First-principles data

At the DFT (PBEsol) level, orthorhombic Ni₃Pt (Pmmm) shows a volume of 11.7 Å³ per atom.
According to DFT (PBE), hexagonal CoSiTi (P-62m) ((11-20) in-plane biaxial strain of -3.6%) (remark: doubtful) has an energy relative to the unstrained cell of 38.91 meV/atom.
At the DFT (PBE) level, rocksalt cesium iodide ((111) in-plane biaxial strain of +1%) shows a calculated band gap of 4.02 eV. Experiment gives unstrained CsI (Pm-3m) a band gap of 6.1 eV (300 K, Tl-activated scintillator).
According to DFT (PBEsol), rhombohedral sodium tantalate (R-3) has a density of 6.482 g/cm³, a mean distance to the nearest neighbour of 2.011 Å, a lattice constant a of 5.337 Å, a lattice constant c of 15.70 Å and a mean distance from the Na site to its 6 nearest neighbours of 2.419 Å. As measured, NaTaO3 (perovskite type, Pnma) has a density of 7.119 g/cm³ (X-ray cell volume).
At the PBE+U level, hexagonal MoNi₂O₉Sr₃ (P6₃/mmc) shows a volume of 12.4 Å³ per atom.
At the r2SCAN meta-GGA level, Ba2SrTi3O9 (Pm) (+2.4% biaxial strain in the (001) plane) (remark: doubtful) shows a hole mass (harmonic mean over directions) of 1.256 m_e.
According to DFT (PBE), a free-standing 2D crystal of SSe₃SnTi (uniaxial ε = +2% along the shortest lattice translation) (remark: without LO-TO splitting) has a highest zone-center phonon of 321 cm⁻¹.
At the GLLB-SC level, monoclinic B₁₂C₂Ge (Cm) (uniaxial strain ε = -1.2% along [001]) shows a hole mass (harmonic mean over directions) of 0.743 m_e.
At the PET-OMat-S (machine-learned potential) level, trigonal FeLi₂P₂Se₆ (P312) shows a bulk modulus of 33 GPa.
According to DFT (PBE), monoclinic ordered Hf₀.₆Zr₀.₄N (C2/m) has a shortest distance from Hf to its first shell of neighbours of 2.239 Å and a longest distance from Hf to its first shell of neighbours of 2.278 Å.
According to DFT (PBEsol), cotunnite-type calcium fluoride (ε = -3% along [010], all other strain components zero) has an electron effective mass of 0.75 electron masses.
According to r2SCAN meta-GGA, orthorhombic lead zirconate (Amm2) (uniaxial strain ε = -2% along [010]) has a volume of 14.6 Å³ per atom. In the lab, unstrained PbZrO3 (Amm2) shows a volume of 14.36 Å³/atom (diffraction).
According to DFT (PBEsol), FeO (Fm-3m) has a magnetic moment of 1.97 μB per atom.
According to DFT (PBE), hexagonal B₂C₂Cd₃Pb₃ (P-6m2) has a volume of 20.0 Å³ per atom.
According to DFT (PBE), rhombohedral CHf₂N₃Ti₂ (R-3m) (uniaxial strain ε = +1.5% along [0001]) has a volume of 11.0 Å³ per atom.
At the PET-OMat-S (machine-learned potential) level, orthorhombic CuYZn (Imm2) shows a formation energy of -0.34 eV per atom.
According to DFT (PBE), La2RuVO6 (P4/mmm) (remark: doubtful) has a magnetic moment of 0.10 μB per atom.
According to DFT (PBE), monoclinic Co₃Mn (P2/m) has a volume of 11.6 Å³ per atom.
At the DFT (PBEsol) level, orthorhombic ordered Hf₀.₂₅Ti₀.₇₅O₂ (C222) shows a lattice constant a of 5.397 Å, a lattice constant b of 9.840 Å, a lattice constant c of 5.403 Å, a density of 5.209 g/cm³ and a mean distance to the nearest neighbour of 1.937 Å.
According to r2SCAN meta-GGA, trigonal N₄Nb₂TaV (P3m1) (ordering with P3m1 symmetry, 14% of pairs unlike) has a density of 9.527 g/cm³, a mean distance to the nearest neighbour of 2.179 Å, a lattice constant a of 2.907 Å and a lattice constant c of 22.57 Å.
According to DFT (PBEsol), rhombohedral CoMo₂PdSi₂ (R-3m) (lattice fixed to that of Mo₂CoNiSi₂) has a mean distance to the nearest neighbour of 2.353 Å and a mean distance from the Pd site to its 8 nearest neighbours of 2.440 Å.
At the GW (G0W0@PBE) level, rhombohedral ordered In₀.₅Al₁.₅O₃ (R-3) shows a calculated band gap of 6.08 eV.
According to vdW-DF2, monoclinic hafnium oxide (C2/m) ((100) in-plane biaxial strain of -1.6%) has a volume of 15.1 Å³ per atom. Experiment gives unstrained HfO2 (P21/c) a volume of 11.53 Å³/atom (diffraction).
At the DFT (PBE) level, AgSr2CBr (P4/mmm) shows a density of 4.837 g/cm³, a mean distance to the nearest neighbour of 2.639 Å, a lattice constant a of 5.565 Å, a lattice constant c of 4.157 Å and a mean distance from the Ag site to its 2 nearest neighbours of 2.079 Å.